First-principles data

Compound	Space group	Functional	Volume [Å³ per atom]	lab value
Hf₂Mo₂C₃	#166	r²SCAN	12.4	-
K₂SnS₃	#2	r²SCAN	30.2	-
Y₃FeAl₃Si₂	#189	r²SCAN	19.1	-
Cd3BeO4	I-42m	r²SCAN	13.2	-
Na₃Ag	#59	r²SCAN	26.7	-
Cu₂WO₅	#12	r²SCAN+U	13.5	-
Cu2HgSnSe2S2	C2	HSE	23.2	-
Nb₅Si₃	#193	r²SCAN	16.2	Nb5Si3 (I4/mcm): volume 15.91 Å³/atom (diffraction)